First-principles data

| crystal | space group | system | theory | remark | atomic volume [Å³ per atom] | measured |
|---|---|---|---|---|---|---|
| A15 AuV<sub>3</sub> | - | - | MS-PBEl | - | 14.2 | AuV3 (Pm-3m): volume = 15.57 Å³/atom (diffraction) |
| orthorhombic PtNbTi<sub>2</sub> | Ama2 | - | r2SCAN+rVV10 | - | 16.2 | - |
| tetragonal ordered GeS<sub>0.2</sub>Se<sub>0.8</sub> | I4/m | - | PBEsol | - | 21.0 | - |
| tetragonal MnSrP | P4/nmm | at 4.5 GPa | r2SCAN | doubtful | 20.4 | - |
| Al6AsN5 | Cm | - | r2SCAN | - | 12.0 | - |
| triclinic C<sub>10</sub>H<sub>4</sub>Cl<sub>2</sub>N<sub>2</sub>S | P-1 | at 1.5 GPa | PET-MAD-S 1.6+D3(BJ) (machine-learned potential) | - | 11.4 | C10H4Cl2N2S (P-1) at ambient pressure: volume = 13.25 Å³/atom (299 K, diffraction) |
| orthorhombic SnSi<sub>2</sub>O<sub>6</sub> | C222 | at 5 GPa | r2SCAN | - | 15.2 | - |
| La4AsPTe2 | Pmm2 | -2% biaxial strain in the (001) plane | PET-MAD-S 1.6 (machine-learned potential) | - | 30.6 | - |
| rhombohedral C<sub>6</sub>H<sub>12</sub>N<sub>3</sub>OP | R3m | - | MACE-MPA-0+D3(BJ) (machine-learned potential) | - | 9.1 | volume = 7.89 Å³/atom (diffraction) |
| trigonal Pt<sub>2</sub>Co<sub>9</sub>Fe | P3m1 | +1% biaxial strain in the (11-20) plane | MACE-MPA-0 (machine-learned potential) | - | 12.3 | - |
| gamma′-Co<sub>3</sub>Ti | - | +3% biaxial strain in the (110) plane | PBEsol | - | 11.7 | unstrained Co3Ti (Pm-3m): volume = 11.38 Å³/atom (diffraction) |
| C2H6Br5SeTa | Cmc21 | at 4 GPa | vdW-DF-cx | - | 16.0 | - |
| tetragonal Pd<sub>3</sub>Ir<sub>4</sub>V | I4/mmm | - | r2SCAN | - | 14.2 | - |
| tetragonal Al<sub>3</sub>Zn<sub>5</sub>La<sub>2</sub> | P-4m2 | at 1.5 GPa | r2SCAN | - | 19.5 | - |
| Pb4CdTe5 | C2/m | - | GFN1-xTB (tight binding) | - | 30.0 | - |
| orthorhombic Cu<sub>2</sub>BaO<sub>3</sub> | Cmmm | -1% biaxial strain in the (001) plane | r2SCAN | - | 14.8 | - |